First-principles data

With HSE06+D3(BJ), we obtain for C2F6S [P21/m] (at 4 GPa) a volume of 11.5 Å³/atom.
In the lab, Rb2TiCl6 (Fm-3m) shows a volume of 27.13 Å³/atom (diffraction). With PBEsol, we obtain for K2PtCl6-type rubidium hexachlorotitanate a volume of 26.9 Å³/atom.
With vdW-DF3-opt2, we obtain for Ir5Pt3 [P4/mmm] a volume of 14.7 Å³/atom.
With HISS, we obtain for CsErTe2 [R-3m] (remark: not the ground state) a volume of 39.0 Å³/atom.
Measurements on CdO (Fm-3m) find a volume of 12.94 Å³/atom (diffraction). Calculations on rock-salt cadmium(II) oxide with LDA yield a volume of 12.6 Å³/atom.
Measurements on MoAl5 (R-3c) find a volume of 15.47 Å³/atom (diffraction). With r2SCAN, we obtain for MoAl5 [R-3c] a volume of 15.2 Å³/atom.
With rev-vdW-DF2, we obtain for Nb4Mo3Pt [Pmmm] (under biaxial strain of +4.5% in the (001) plane) a volume of 17.3 Å³/atom.
Calculations on ordered Rb0.75K0.25H [Cmmm] with r2SCAN yield a volume of 26.0 Å³/atom.